DFT results

## Bi2O2Se(101) surface (I4/mmm), 7.4 Å film
HSE06+D3(BJ) results
ionization energy: 5.24 eV
experiment: Bi2O2Se (I4/mmm): ionisation energy = 5.1 eV (n-type, valence band level)

## TiMoCoAl5 (P4/mmm), neutral Ti vacancy, 32-atom cell
r²SCAN+rVV10 results
mean density of states in a window of roughly ±0.4 eV centred on E_F: 0.590 states/eV per atom

## TaNbC2 (P-3m1), Sb substituting for Nb, 12.5% Sb
r2SCAN meta-GGA results
mean density of states in a window of roughly ±0.4 eV centred on E_F: 0.327 states/eV per atom

## Sb2S2Te (Cm)
r²SCAN+D4 results
remark: doubtful
directionally averaged hole effective mass (harmonic mean): 0.332 m0

## Hf3S4Se2 (C2/m)
PBE+D3(BJ) results
length of lattice vector a: 18.88 Å
b-axis lattice constant: 3.638 Å
length of lattice vector c: 5.902 Å
ρ: 6.733 g/cm³
mean nearest-neighbor separation: 2.556 Å
lattice parameter β (conventional cell): 90.88 degrees

## Cd2AsCl (P3m1), (11-20) surface, 6.6 Å film
WC results
CBM depth below vacuum: 4.31 eV

## ordered YSc0.5Al0.5N2 (I4/mmm)
r2SCAN meta-GGA results
directionally averaged hole effective mass (harmonic mean): 0.380 m0

## ordered CdSn0.5Ge0.5O3 (R3), substitutional aluminum impurity at the germanium site, 1 in 4
PBE+D3(BJ) results
remark: doubtful: it includes the strain energy of another functional's geometry
substitution energy E_sub: -2.14 eV

## Ta2NbGe6 (C222)
DFT (PBEsol) results
mean density of states in a window of roughly ±0.2 eV centred on E_F: 0.391 states/eV per atom

## O2Ti(B), (001) slab, 12.4 Å film
PBEsol+U results
CBM depth below vacuum: 3.86 eV
experiment: TiO2 (phase not stated): electron affinity = 3.9 eV

## AlGaO3 (R-3), substitutional zinc impurity at the aluminum site, 7.14% Zn
DFT-LDA results
calculated width of the largest electronic gap close to E_F: 3.230 eV
calculated highest occupied to lowest unoccupied eigenvalue gap: 0.000 eV
experiment: AlGaO3 (alloy, R-3c): band gap = 6.45 eV (film, XPS energy-loss onset)

## O4SiTi (F-43m)
PBEsol+U results
remark: doubtful
directionally averaged hole effective mass (harmonic mean): 1.636 m0

## trigonal LiNbO3(11-20) surface, 7.7 Å film
vdW-DF-cx results
CBM depth below vacuum: 4.27 eV
experiment: LiNbO3 (R3c): electron affinity = 1.5 eV

## Mn2O7V2 (C2/m)
DFT (PBEsol) results
length of lattice vector a: 6.242 Å
b-axis lattice constant: 8.629 Å
length of lattice vector c: 5.009 Å
experiment: a = 6.713, b = 8.725, c = 4.969 Å (beta, monoclinic, diffraction, on the paper's own axes)

## Al4Ti(001) surface (Immm), 21.1 Å film
WC results
workfunction: 4.62 eV

## HfZrSi2 (Pmc21)
DFT (PBEsol) results
formation enthalpy: -0.96 eV/atom